{"compound": "In4AlN3As2", "space_group": "Cm", "method": "GGA-PBEsol", "density of states within about 0.2 eV of the Fermi level [states/eV per atom]": 0.091}
{"compound": "InRu4Lu5", "space_group": "P4/mmm", "method": "HSE06", "energy of formation [eV per atom]": -0.59}
{"compound": "IrBiSe", "space_group": "P213", "system": "-1.6% uniaxial strain along [111]", "method": "r²SCAN", "hole mass (harmonic mean over directions) [m_e]": 0.348, "energy relative to the unstrained cell [meV/atom]": 2.919, "uniaxial stress, positive in tension [GPa]": -2.724}
{"compound": "AuAgN2O6", "space_group": "P2", "system": "at p = 4 GPa", "method": "HSE06", "calculated band gap [eV]": 2.26}
{"compound": "α-lead(II) oxide", "system": "-2% uniaxial deformation along [100]", "method": "rVV10", "volume [Å³ per atom]": 20.8, "observed": "unstrained PbO (P4/nmm): volume = 19.64 Å³/atom (diffraction)"}
{"compound": "SrNa2O2", "space_group": "P-3m1", "method": "GGA-PBEsol", "shear modulus (Hill average) [GPa]": 42.17, "Young's modulus (Hill average) [GPa]": 104.2, "elastic constant C11 [GPa]": 127.5, "elastic constant C12 [GPa]": 41.76, "elastic constant C13 [GPa]": 41.03}
{"compound": "1:2 ordered perovskite barium magnesium tantalate", "system": "at p = 3 GPa", "method": "MS2", "remark": "doubtful", "hole mass (harmonic mean over directions) [m_e]": 1.271}
{"compound": "TiIrGe", "space_group": "P-6m2", "method": "r²SCAN", "density [g/cm³]": 11.57, "mean distance to the nearest neighbour [Å]": 2.586, "lattice constant a [Å]": 4.256, "lattice constant c [Å]": 2.863, "shortest distance from Ir to another atom [Å]": 2.457}
{"compound": "ZrOsCoGa", "space_group": "F-43m", "system": "on the lattice of ZrFeCoGa", "method": "PET-OMat-S (machine-learned potential)", "bulk modulus [GPa]": 276}
{"compound": "wolframite InTaO4", "space_group": "P2/c", "method": "PET-OMat-S (machine-learned potential)", "volume [Å³ per atom]": 12.5, "observed": "volume = 11.98 Å³/atom (diffraction)"}
{"compound": "Ga2CoIr2FeMn2", "space_group": "P-4m2", "method": "r²SCAN", "remark": "doubtful", "lowest optical phonon at the zone centre (negative if imaginary) [cm⁻¹]": -336.3}
{"compound": "Co3PtPdNi7", "space_group": "Pmmm", "method": "EAM (force field)", "volume [Å³ per atom]": 11.6}